First-principles data

Task: estimate the PET-MAD-S 1.6 (machine-learned potential) result for monoclinic Ir8Ni3 [No. 12] (at 5 GPa).
Answer: cell volume per atom 13.1 Å^3/atom

Q: What does rVV10 give for C6H6BrN [P21/m]?
A: The cell volume per atom is 10.9 Å^3/atom.
In experiments on it, the volume is 11.43 Å³/atom (120 K, diffraction).

Q: What does r2SCAN+D3(BJ) give for monoclinic C4H8N2O3 [No. 4] (at 2 GPa)?
A: The cell volume per atom is 7.3 Å^3/atom.
Experimentally, C4H8N2O3 (P21) at ambient pressure has a volume of 8.03 Å³/atom (90 K, diffraction).

Q: What does MACE-MPA-0 (machine-learned potential) give for tetragonal ordered MgSn0.5Si0.5N2 [No. 82] (+2% [001] uniaxial strain)?
A: The cell volume per atom is 12.7 Å^3/atom.

Task: estimate the SevenNet-l3i5 (machine-learned potential) result for antiperovskite Ca3SnO [No. 221] (-1.5% equibiaxial strain in (110)).
Answer: cell volume per atom 22.4 Å^3/atom
In experiments on unstrained Ca3SnO (Pm-3m), the volume is 22.59 Å³/atom (diffraction).

Task: estimate the r2SCAN+D3(BJ) result for trigonal TiSn3SSe7 [No. 156] (+0.75% equibiaxial strain in (0001)).
Answer: cell volume per atom 25.1 Å^3/atom

Task: estimate the HSE result for NiAs-type magnesium telluride [No. 194].
Answer: cell volume per atom 26.0 Å^3/atom
When MgTe (P63mc) is measured, the volume is 32.42 Å³/atom (diffraction).

Q: What does LDA give for orthorhombic Ca3SiO [No. 74]?
A: The cell volume per atom is 19.5 Å^3/atom.
Experiment gives Ca3SiO (Pnma) a volume of 20.98 Å³/atom (diffraction).

Q: What does r²SCAN give for trigonal BaTiTe3 [No. 156]?
A: The cell volume per atom is 34.0 Å^3/atom.

Task: estimate the PET-OMat-S (machine-learned potential) result for Mg7S5SeTe [R3m].
Answer: cell volume per atom 25.0 Å^3/atom

Task: estimate the r2SCANh result for SrSiOSe2 [P212121].
Answer: cell volume per atom 23.6 Å^3/atom

Q: What does PET-OMat-S (machine-learned potential) give for Cu2ZnSiS3Te [P1]?
A: The cell volume per atom is 20.3 Å^3/atom.

Task: estimate the mBEEF result for trigonal NaCaLaBr6 [No. 143].
Answer: cell volume per atom 28.9 Å^3/atom

Q: What does PET-MAD-S 1.6 (machine-learned potential) give for tetragonal strontium hafnate [No. 140] (-0.75% [110] uniaxial strain)?
A: The cell volume per atom is 13.6 Å^3/atom.

Task: estimate the r²SCAN result for monoclinic Ge2Si7C3 [No. 8].
Answer: cell volume per atom 15.1 Å^3/atom

Task: estimate the r²SCAN result for orthorhombic BaScAuTe3 [No. 63] (-0.8% equibiaxial strain in (001)).
Answer: cell volume per atom 30.3 Å^3/atom